DFT results

We ran r²SCAN+rVV10 on orthorhombic AlOBr [Iba2, no. 45] and found that its density is 3.42 g/cc, its energy relative to competing phases is 30 meV/atom and its cohesion energy is 5.09 eV per atom.
We ran r2SCAN on monoclinic ZnBe(CN2)2 [Cm, no. 8] and found that its volume is 11.1 Å3/atom.
When tetragonal BaB2Se4 [I4/m, no. 87] (element: Ba) is calculated with PBEsol, harmonic, the lowest ω_opt(Γ) (PBEsol, negative if imaginary) is -54 cm⁻¹, the GGA-PBEsol frequency of the top Gamma-point phonon excluding the LO shift is 689 cm⁻¹, the minimum phonon wavenumber over wave vectors that double the unit cell (DFT-PBEsol, negative when imaginary) is -47 cm⁻¹, the largest imaginary phonon frequency from PBEsol (shown as negative, 0 if none) is -54 cm⁻¹ and the PBEsol highest phonon frequency ω_max is 701 cm⁻¹.
We ran r2SCAN on tetragonal BaCu5ZnP2 [P4/mmm, no. 123] and found that its volume is 16.2 Å3/atom.
We ran r²SCAN+rVV10 on cubic CaGeTe2 [Fd-3m, no. 227] and found that its hole effective mass in the heaviest direction is 0.82 m₀, its VB1–VB2 splitting at the VBM is 0.43 eV, its closest approach in energy of the next band to the lowest conduction band in the vicinity of the CBM is 0.09 eV, its minimum VB1–VB2 splitting over states near the VBM is 0.26 eV and its highest conduction- or valence-band effective mass m* in any direction is 0.82 m₀.
When tetragonal Ir5Cu2SiB2 [P4/mbm, no. 127] is calculated with a learned potential, quasi-harmonic to first order, on a structure that the potential relaxed and DFT didn't, the axial thermal expansivity (1/c)(dc/dT) at 300 K from an ML potential is 7.5 ppm/K.
When hexagonal Sr2Au2GaSi [P-6m2, no. 187] is calculated with r2SCAN, the density is 7.42 g/cc, the cohesion energy is 3.69 eV per atom and the electronic density of states at the Fermi level N(E_F) is 0.472 per eV per atom.
Experiment gives Ta2O5 (Pmmm) a volume of 12.73 Å³/atom (diffraction). We ran HSE06 on tetragonal Ta2O5 [I-4, no. 82] and found that its volume is 13.7 Å3/atom.